Simulation summary

Crystal	Symmetry	System	Functional	Remark	Theoretical smallest direct gap [eV]	measured
wurtzite SnC	P63mc	-	HSE06+SOC	-	1.806	-
trigonal AlGaN₂	P3m1	-	HSE06@PBE	-	4.068	-
monoclinic InGa₂BP₄	Pm	-	optB88-vdW	-	0.433	-
orthorhombic TaBiPb₂O₆	Pmm2	pressurized to 1.5 GPa	HSE06@PBE	-	2.696	-
rhombohedral BTO	-	+3% biaxial (0001) strain at constant perpendicular cell length	GLLB-SC	-	5.230	unstrained BaTiO3 (tetragonal, P4mm): smallest direct gap 3.05 eV (single crystal, 298 K, from k^2 extrapolation, optical absorption edge)
orthorhombic In₃P₂As	Imm2	-	r2SCAN	-	0.680	-
thortveitite-type magnesium pyroarsenate	-	-	PBE+D3(BJ)	-	3.153	-
orthorhombic ZrSiO₄ (zirconium silicate)	Pmma	using the TiSiO₄ cell parameters	PBE	-	4.511	-
monoclinic Mo₄SSe₇	Cm	pressurized to 3 GPa	LDA	-	1.058	-
monoclinic Zr₂PbBaO₆	Cm	-	mBJ	-	4.592	-
orthorhombic TiPbO₄	Cmmm	-	HSE06	-	2.351	-
B4 magnesium oxide	-	-	GW (G0W0 from PBE)	-	5.845	MgO (cubic, Fm-3m): band gap 7.5 eV
trigonal Nb₂CdSr₃O₉	P-3m1	-	HSE06@PBE	-	4.945	-
InAl2Sb3	P1	+4.5% uniaxial strain along [001], other dimensions held	r2SCAN	-	0.743	-
matlockite (PbFCl)	P4/nmm	ε_[001] = -4.5%, uniaxial	PBEsol	-	3.379	unstrained PbFCl (P4/nmm): optical gap 4.59 eV (single crystal, transmission edge)
wurtzite aluminum nitride	-	-	GW (G0W0 from PBE)	-	5.499	band gap 6.2 eV (wurtzite, 300 K, direct)
cubic KCsTeCl₆	F-43m	-	HSE06@PBE	-	3.670	-
orthorhombic W₂S₃Te	Pmn2₁	-	HSE06@PBE	-	1.199	-
rocksalt germanium selenide	-	+1.5% biaxial strain parallel to (001)	AM05	doubtful: the gap is so narrow that the bands may be crossed or inverted	0.025	unstrained GeSe (orthorhombic layered, Pnma): smallest direct gap 1.21 eV (300 K, photoreflectance)
tetragonal InKTe₂	I4/mcm	+1.5% biaxial strain parallel to (110)	PBE	-	1.190	-
monoclinic Ga₃Sc₂YN₆	Cm	-	r2SCAN	-	1.557	-
tetragonal SnTiBa₂O₆	P4/mmm	-0.8% biaxial strain parallel to (100)	HSE06	-	3.483	-
monoclinic SnSi₁₁	Cm	-	HSE06@PBE	-	0.858	-
γ-indium monoselenide	-	-	r2SCAN+rVV10	-	0.669	smallest direct gap 1.35 eV (rhombohedral)
cristobalite-type aluminium phosphate	I-4	-	r2SCAN	-	6.500	-
triclinic Se₅S	P1	ε_[001] = +1%, uniaxial	GW (G0W0 from PBE)	-	1.990	-
orthorhombic HgCdPBr	Pmm2	-	PBE+SOC	-	1.106	-
hexagonal HCdOCl	P6₃mc	-	LDA	-	2.153	-
rhombohedral YAlO₃ (yttrium orthoaluminate)	R-3c	+0.5% biaxial strain parallel to (0001)	PBEsol	-	5.028	-
ZnAl2O4 spinel	Fd-3m	-	HSE06@PBE	-	5.915	-
tetragonal Zn₂NCl	P-4m2	-	PW91	-	0.692	Zn2NCl (Pna21): band gap 3.21 eV
monoclinic In₄YN₅	C2/m	using the YSc₄N₅ cell parameters	LDA	-	1.005	-